Simulation summary

DFT-PBEsol gives Tl3AsSe3 in R3m an isotropic shear modulus of 3.15 GPa, an isotropic Young's modulus of 9.05 GPa, an isotropic Poisson's ratio of 0.438, an elastic constant C11 of 28.5 GPa, an elastic constant C12 of 22.0 GPa and an elastic constant C13 of 22.0 GPa. Experiment gives it a C11 of 33.9 GPa (acoustic velocity). r²SCAN+rVV10, corrected for spin-orbit coupling gives α-LiIO3 a calculated band gap of 4.06 eV. When LiIO3 (P63) is measured, the band gap is 4.37 eV (298 K). G0W0@r²SCAN, plus r²SCAN's shift by spin-orbit coupling predicts that Ba2YInSe5 in Cmc21 (after r2SCAN+rVV10 structural relaxation) has a calculated least direct gap of 2.42 eV. Measurements on Ba2YInSe5 (Cmc21) find a band gap of 2.31 eV (powder, diffuse reflectance). HSE06+D3 predicts that Ca3Fe2Si3O12 garnet has a calculated least direct gap of 4.03 eV. PBEsol+U predicts that cubic EuF2 (remark: on the crystal relaxed again in that, with a U of 8.8 eV on Eu) has a static dielectric constant of 8.6. As measured, it has a static permittivity of 7.7 (298 K, at 1-300 kHz). QSGW predicts that Rb3Sb2Br9 in P-3m1 (after r2SCAN+rVV10 structural relaxation) has a calculated least direct gap of 3.72 eV. Experiment gives Rb3Sb2Br9 (P-3m1) an optical gap of 2.48 eV (at an unstated temperature). AM05 predicts that KV4O10 in Cmcm has a net magnetic moment of 0.00 μB per atom. DFT-PBE gives C15 LaIr2 a volume of 19.3 Å³ per atom. When it is measured, the volume is 18.92 Å³/atom (diffraction). PBEsol, at 300 K with vibrations, on the crystal relaxed again in that gives B2 NiAl in Pm-3m a volume of 11.9 Å³ per atom. In the lab, NiAl (Pm-3m) shows a volume of 11.96 Å³/atom (diffraction). RPBE predicts that rock-salt CsF in Fm-3m has a formation energy of -2.54 eV per atom. When CsF (Fm-3m) is measured, the formation enthalpy is -553.5 kJ/mol (cubic, 298 K). optB88-vdW predicts that CoPS3 in C2/m has a calculated band gap of 0.00 eV. r²SCAN+D3 gives delta-TiN a lattice constant a of 4.214 Å. In experiments on TiN (Fm-3m), a = 4.24 Å. DFT-HSE06 gives PbBiO2Cl in Cmcm a calculated least direct gap of 3.17 eV. Experimentally, PbBiO2Cl (Cmcm) has an optical gap of 2.45 eV (at an unstated temperature, by diffuse reflectance, on a powder). optB88-vdW gives Cu2NiSn in Fm-3m a net magnetic moment of 0.00 μB per atom. revPBE+D3 gives AlOCl in Pmmn a lattice constant a of 3.150 Å, a lattice constant b of 3.634 Å and a lattice constant c of 7.747 Å. Experiment gives AlOCl (Pmmn) a = 3.61, b = 3.62, c = 7.67 Å (diffraction, on the paper's own axes). HSE06+D3 gives eta-AuSn4 in Ccce a lattice constant a of 6.456 Å, a lattice constant b of 11.572 Å and a lattice constant c of 6.412 Å. Measurements on AuSn4 (Ccce) find a = 6.547, b = 11.757, c = 6.496 Å (X-ray diffraction, on the paper's own axes). RPBE gives delta-YH2 in Fm-3m a formation energy of -0.62 eV per atom. In experiments on it, the formation enthalpy is -221.8 kJ/mol (cubic, 298 K). r²SCAN0 gives MnNb2O6 in Pbcn a calculated least direct gap of 5.01 eV. r²SCANh predicts that GdRh in Pm-3m has a spin moment of Gd of 7.15 μB and a spin moment of Rh of 0.59 μB. r²SCAN0 predicts that LaSbS2Br2 in P21/c (after r2SCAN+rVV10 structural relaxation) has a calculated band gap of 3.88 eV. rev-vdW-DF2 gives alpha-CsCl a longitudinal speed of sound of 2.92 km/s, a transverse speed of sound of 1.70 km/s and a Debye temperature of 172 K. In the lab, it shows a longitudinal speed of sound of 2.839 km/s (CsCl structure, polycrystal, derived from elastic constants and density, VRH average), a transverse speed of sound of 1.586 km/s (CsCl type, 298 K, Hill average from single-crystal constants, ultrasonic pulse) and a Debye temperature of 159 K (CsCl structure, 298 K, from elastic constants, from room-temperature elastic constants). G0W0@PBE gives NbI5 in P-1 (after r2SCAN+rVV10 structural relaxation) a calculated least direct gap of 1.60 eV. r²SCAN+rVV10 predicts that Na2MnGe2Se6 in I4/mcm has a calculated least direct gap of 1.60 eV. G0W0@PBE predicts that Dy2S3 in Pnma (at the r²SCAN equilibrium geometry) (remark: 4f levels left out) has a calculated band gap of 1.74 eV. In experiments on it, the band gap is 1.77 eV (orthorhombic). PBE0 predicts that rock salt RbI has a highest phonon at Γ with LO-TO splitting of 97.1 cm⁻¹ and a LO phonon at Γ of 97.1 cm⁻¹. When it is measured, the zone-centre LO phonon is 106 cm⁻¹ (NaCl structure, hyper-Raman). DFT-PBEsol gives NaBaP3O9 in P212121 a lattice constant a of 5.797 Å and a lattice constant c of 12.317 Å. Experimentally, it has a = 5.785, b = 11.055, c = 12.278 Å (diffraction, on the paper's own axes). DFT-HSE06 gives ferroelectric LiTaO3 a formation energy of -2.80 eV per atom. Experiment gives it a formation enthalpy of -1419.2 kJ/mol (hexagonal, 298 K). PET-MAD, harmonic, on a structure that the potential relaxed and DFT didn't predicts that 211 MAX phase Nb2AlC (remark: without LO-TO splitting) has a highest zone-center phonon frequency of 617 cm⁻¹. revTPSS gives alpha-BeH2 in Ibam a bulk modulus of 23 GPa. rVV10 gives rock-salt CoO in Fm-3m (remark: in its own antiferromagnetic order) a net magnetic moment of 0.00 μB per atom. optB88-vdW predicts that Ru2MnGe in Fm-3m has a volume of 13.5 Å³ per atom. r²SCAN, corrected for spin-orbit coupling gives marcasite FeTe2 in Pnnm a formation energy of -0.06 eV per atom. In experiments on FeTe2 (Pnnm), the formation enthalpy is -17.2 kcal/mol (298 K).